Experiment gives unstrained BN (F-43m) a volume of 5.91 Å³/atom (diffraction). With r2SCAN meta-GGA, we obtain for w-boron nitride (-1.5% strain applied along the [11-20] axis) a mean atomic volume of 5.8 Å³ per atom.
With DFT (PBEsol), we obtain for Ca4TeSeF4 (space group Cmmm, #65) a mean atomic volume of 18.1 Å³ per atom.